First-principles data

r²SCAN+rVV10 predicts that KSn₂N₂ (potassium tin nitride) [R-3m] has a mass density of 5.90 g/cm^3, an E_coh per atom of 3.57 eV/atom and a DOS at EF of 0.145 per eV per atom.
r²SCAN gives intermetallic TaZn₂ [Fd-3m] a mean atomic volume of 14.6 Å³/atom.
r²SCAN predicts that the (100) surface of Be5Ge2Si3N10 [P-4m2] (remark: may be polar) has a γ_surf of 3.23 J m⁻².
r²SCAN+rVV10 predicts that Tb₇HfS₁₂ (terbium hafnium sulfide) [Pnnm] has a ΔHf of -2.35 eV/atom.
PBEsol predicts that the (111) surface of Zr2N [P42/mnm] has a work function φ of 3.88 eV.
r²SCAN predicts that ScAsS [P3m1] has a ΔHf of -1.47 eV/atom.
Boltzmann equation in the hybrid HSE06 gives LiGaO₂ (lithium gallium oxide) [I-42d] (temperature: 300) a direction-averaged lattice thermal conductivity κ_lat at 300 K from the HSE06 phonon BTE of 22.54 W/m-K, a lowest principal lattice thermal conductivity κ_lat at T = 300 K with the HSE06 hybrid functional of 18.9 W/m-K, a ratio of largest to smallest principal lattice thermal conductivity at 300 K from the phonon Boltzmann equation at the HSE06 level of 1.58, a mean relative phonon linewidth at 300 K (BTE, HSE06) of 0.86 % and a relative coherence contribution to the lattice thermal conductivity at 300 K (BTE, HSE06) of 0.98 %. As measured, LiGaO2 (Pna21) has a thermal conductivity of 17 W/(m K) (single crystal, 295 K, 3-omega).
r²SCAN+rVV10 predicts that Hg₂In₄O₂SeS₄Cl₂ [Pm] has a K0 of 37 GPa.
r²SCAN predicts that FeOsAs4 [P2/m] has a mass density of 9.38 g/cm^3, a formation energy ΔEcp relative to the most competing phases of 13 meV atom⁻¹ and an E_coh per atom of 4.22 eV/atom.
r²SCAN gives Na3Li(CN2)2 [R-3] a K0 of 38 GPa.
PBEsol predicts that Be₂Ge₅N₈(100) [P2₁/m] has an IP of 5.63 eV.
r²SCAN gives cubic LaOF [F-43m] a ΔHf of -4.11 eV/atom. When LaOF (R-3m) is measured, the formation enthalpy is -1211 kJ/mol, or -4.184 eV/atom (powder, 298 K, oxide melt drop solution calorimetry).
r²SCAN gives Ru2Ir3 [R-3m] a ΔHf of -0.01 eV/atom.
r²SCAN predicts that the (100) surface of PtPHS [Pc] has a γ_surf of 0.11 J m⁻².
HSE06+D3 predicts that TeSeO₄ [P4₂/n] has a ΔHf of -0.82 eV/atom.
r²SCAN, at 300 K with vibrations gives orthorhombic CaZrO3 [Pnma] a mean atomic volume at T = 300 K (r²SCAN, lattice vibrations included) of 13.04 Å³/atom. Experiment gives it a volume of 12.87 Å³/atom (diffraction).
HSE06, on the structure from r²SCAN predicts that Gd2ZrO5 [Cmcm] has a high-frequency dielectric constant ε∞ of 3.54.
HSE06 gives MgSiTeO₆ [P4₂nm] a ΔHf of -1.95 eV/atom.
r²SCAN gives chalcopyrite BeSiP₂(110) a γ_surf of 1.21 J m⁻².
r²SCAN gives AcNbO₄ (actinium niobium oxide) [I4₁/a] a K0 of 111 GPa.
r²SCAN gives Y₂Zr₂N₃ (yttrium zirconium nitride) [C2/m] a mean atomic volume of 15.5 Å³/atom.
PBEsol predicts that Ni₆Si₂B(20-21) [P-62m] (no spin) has a γ_surf of 2.34 J m⁻².
r²SCAN predicts that the (210) surface of NbRhGe (niobium rhodium germanide) [F-43m] has a γ_surf of 2.42 J m⁻².
r²SCAN's bands fitted to HSE06's (with spin-orbit coupling) predicts that KSnSb (potassium tin antimonide) [P6₃mc] (temperature: 600, bands: hse06, carriers: electrons, doping: 19) has an Eg of the adopted band structure in HSE06 with spin-orbit interaction of 0.64 eV.
r²SCAN gives ordered Sr₄BeGe₀.₅Si₂.₅O₁₄B₂ [P2] a total magnetic moment per atom of 0.00 μB per atom.
r²SCANh gives Tl2CaTe2 [R-3m] a ΔHf of -0.99 eV/atom.
DEVSIM, from AMSET on HSE06's bands gives PbSn₂O₆ (lead tin oxide) [P2₁/c] (carriers: electrons, level: amset-hse06, length: 40, thickness: 5, oxide: 1.5, gates: 1, supply: 1, off: -10) an on-state current of the n-type transistor of 875 μA/μm.
HSE06 predicts that LiCa₅BiS₂F₁₀ [I4mm] has a calculated Eg^dir of 1.18 eV.
r²SCAN predicts that Na₃LaN (sodium lanthanum nitride) [P4/nmm] has a calculated band gap of 0.00 eV.
G₀W₀@r²SCAN predicts that ZrB (zirconium boride) [R-3m] has an excited-electron lifetime at 2 eV from one-shot GW of 5.5 fs, an inelastic mean free path (IMFP) of 2 eV electrons from G₀W₀ of 3.2 nm, an inelastic mean free path (IMFP) of 5 eV electrons from G₀W₀ of 0.8 nm, a G0W0 hole lifetime at 2 eV of 3.1 fs and a G0W0 hole inelastic mean free path at 2 eV of 1.1 nm.
HSE06 predicts that orthorhombic Sr₂Si has a calculated Eg^dir of 0.82 eV.
HSE06 predicts that ZnSi₂ (zinc silicide) [P6₃/mmc] has a calculated band gap of 0.00 eV.